According to G0W0 with spin-orbit coupling, wurtzite lithium bromide has a calculated band gap of 7.88 eV. In the lab, LiBr (Fm-3m) shows an optical gap of 7.2 eV (lowest absorption peak).

At the r²SCAN level, Mg3Pd4Bi in Im-3m shows a calculated density of 8.62 g/cc, a cohesive energy of 3.54 eV atom⁻¹ and an electronic DOS g(E$_{F}$) of 0.38 per eV per atom.

According to r²SCAN, MnCo5Ga6 in P4/mmm has a magnetic moment of 0.18 Bohr magnetons per atom.

At the r²SCAN level, a (1 1 0)-oriented Ta$_{3}$Sn surface in Pm$\bar{3}$n, #223 shows an E$_{surf}$ of 2.22 J/m^2.

At the r²SCAN+U level, α-manganese molybdate shows a calculated density of 4.14 g/cc and an energy above the convex hull of competing phases of 18 meV per atom. In the lab, it shows a density of 4.05 g/cm³ (monoclinic, 298 K).

According to r²SCAN, Co2FeAl in Fm-3m has a largest atomic magnetic moment of 2.93 Bohr magnetons, a J$_{s}$ of 1.29 T, a Fermi-level spin polarization magnitude of 66 % and a FM stabilisation energy against the most favourable competing order of 176 meV per magnetic atom. As measured, it has a saturation magnetisation of 1.23 T (bulk). As measured, CoFe0.5Al0.5 (Pm-3m) has an ordered moment of 2.68 μB (film, 10 nm, for Fe, 300 K, XMCD sum rules).

According to r²SCAN+DMFT at 600 K with no U on the anions, Ti$_{2}$InN MAX phase has a ratio of DMFT to DFT optical spectral weight up to 0.5 eV of 100 %, a T$_{vis}$ of a 10 nm metal film from DMFT of 25 %, an α$_{sol}$ (flat surface, DMFT) of 45 %, an absorption coefficient at a wavelength of 5000 nm from dynamical mean-field theory of 28.6 per μm, a DMFT reflectance at 5000 nm of 88 % and an E$_{g}$ from paramagnetic DMFT optics of 0.0 eV. Measurements on it find a band gap of 0 eV (Cr2AlC type, a metal, no gap).

According to r²SCAN, a (2 0 1)-oriented Au$_{2}$HgIn$_{2}$Sn surface in P$\bar{4}$m2, #115 has an E$_{surf}$ of 0.57 J/m^2.

According to r²SCAN+rVV10, a (0 2 3)-oriented Th$_{3}$Au surface in Cmcm, #63 has an E$_{surf}$ of 1.42 J/m^2.

According to r²SCAN+rVV10, Sc$_{5}$Sb$_{4}$Se in R$\bar{3}$m, #166 has a bulk modulus B$_{0}$ of 75 GPa.

At the r²SCAN level, Sc3IrZn2 in Cmmm shows a formation energy from the elements of -0.67 eV atom⁻¹.

At the r²SCAN level, a (1 $\bar{1}$ 0)-oriented Gd$_{3}$CuO$_{6}$ surface in P$\bar{1}$, #2 shows an E$_{surf}$ of 0.91 J/m^2.

According to r²SCAN, Ba$_{2}$BiH in P4/nmm, #129 has a formation energy from the elements of -1.03 eV atom⁻¹.

According to r²SCAN, Sr$_{5}$NbN$_{5}$ in Pbcm, #57 has a calculated density of 4.74 g/cc, an energy above the convex hull of competing phases of -80 meV per atom and a cohesive energy of 4.67 eV atom⁻¹.

According to PBEsol, La$_{7}$Rh$_{3}$ in P6$_{3}$mc, #186 has a magnetic moment of 0.00 Bohr magnetons per atom.

At the r²SCAN level, RhPtZn$_{3}$Sn$_{2}$ in P6$_{3}$/mmc, #194 shows a V/N of 17.8 Å³ per atom.

According to r²SCAN, Ag$_{2}$CdSiSe$_{2}$S$_{2}$ in C2, #5 has a formation energy from the elements of -0.50 eV atom⁻¹.

At the r²SCAN+U level, Li$_{2}$FeInO$_{4}$ in I$\bar{4}$m2, #119 shows a min ω$_{opt}$(Γ) of 126 cm⁻¹.

At the DD-RSH-CAM with spin-orbit coupling level, beta-yttrium fluoride shows a calculated band gap of 13.53 eV.

At the HSEsol level, Ca$_{2}$Cd$_{2}$TeSe$_{3}$ in C2, #5 shows a magnetic moment of 0.00 Bohr magnetons per atom.

According to r²SCAN, MnFeAs in P$\bar{6}$2m, #189 has a V/N of 14.1 Å³ per atom. When it is measured, the volume is 13.38 Å³/atom (diffraction).

At the r²SCAN level, Ga$_{2}$TeS$_{2}$ in I4$_{1}$md, #109 shows a calculated density of 4.22 g/cc, an energy above the convex hull of competing phases of -22 meV per atom and a cohesive energy of 3.47 eV atom⁻¹.

At the r²SCAN level, Sr$_{3}$Al$_{2}$Sn$_{4}$ in C2/m, #12 shows a formation energy from the elements of -0.55 eV atom⁻¹.

According to r²SCAN+U, cubic CsFeO$_{2}$ has a calculated density of 4.71 g/cc and an energy above the convex hull of competing phases of 23 meV per atom.

At the r²SCAN level, Ba$_{5}$AlI$_{4}$ in I4/m, #87 shows a square root of the Fermi-surface average of v_F² of 4.02 10⁵ m/s, a plasma frequency along the a axis of 1.64 eV, a ħω_p,b of 1.64 eV and a plasma frequency along the c axis of 2.05 eV.

At the r²SCAN+U level, CaVO$_{2}$ in Fd$\bar{3}$m, #227 shows a magnetic moment of 0.00 Bohr magnetons per atom.

At the r²SCAN+rVV10 level, a (10$\bar{1}$7)-oriented KInO$_{2}$ surface in R$\bar{3}$m, #166 shows an E$_{surf}$ of 0.88 J/m^2.

According to r²SCAN, a (10$\bar{1}$0)-oriented Ca$_{2}$Pt$_{6}$As$_{3}$ surface in P$\bar{6}$2m, #189 has an E$_{surf}$ of 0.89 J/m^2.

According to r²SCAN, shandite Rh$_{3}$Sn$_{2}$S$_{2}$ (no spin) has a calculated band gap of 0.00 eV.

At the r²SCAN+U level, Cu$_{3}$MgFe$_{2}$O$_{8}$ in C2/m, #12 (temperature: 300, grain: 20) (remark: without scattering by electrons or spins) shows a maximum directional κ$_{L}$ at 300 K from the r2SCAN+U phonon Boltzmann transport equation of 17.97 W/m-K, an average κ$_{L}$ at 300 K without isotope scattering (r2SCAN+U, phonon BTE) of 16.52 W/m-K, a κ$_{L}$ along a at 300 K (BTE, r2SCAN+U) of 13.83 W/m-K, a lattice thermal conductivity along the b axis at 300 K (BTE, r2SCAN+U) of 17.59 W/m-K and a κ$_{ph}$ ∥ c (300 K, BTE, r2SCAN with Hubbard U) of 17.41 W/m-K.

At the Boltzmann equation in the hybrid HSE06, with V's mass set to 181 level, Ca$_{3}$VN$_{3}$ in Cmcm, #63 (temperature: 300, mass of: V, mass: 181.0) shows a relative coherence contribution to the lattice thermal conductivity at 300 K (BTE, HSE06, mass of one element modified) of 4.64 %, a four-phonon scattering fraction for heat-carrying phonons at 300 K (BTE, HSE06, one element's mass changed) of 7.9 %, a MFP above which phonons carry half of the heat at 300 K (HSE06 Boltzmann transport, mass of one element altered) of 47.7 nm, an a-axis lattice thermal conductivity at 300 K (BTE, HSE06, atomic mass of one element modified) of 5.71 W/m-K, a BTE-calculated LTC along the b axis at 300 K using the HSE06 hybrid functional with one element assigned a different mass of 6.19 W/m-K and a κ$_{lat}$,c (300 K, BTE, HSE06, mass substitution on one element) of 7.45 W/m-K.

According to r²SCAN+rVV10, Ta$_{3}$VS$_{6}$ in P6$_{3}$22, #182 (remark: the magnetic order is undecided) has a largest atomic magnetic moment of 1.80 Bohr magnetons, a J$_{s}$ of 0.00 T, a Fermi-level spin polarization magnitude of 0.00 % and a FM stabilisation energy against the most favourable competing order of -4 meV per magnetic atom.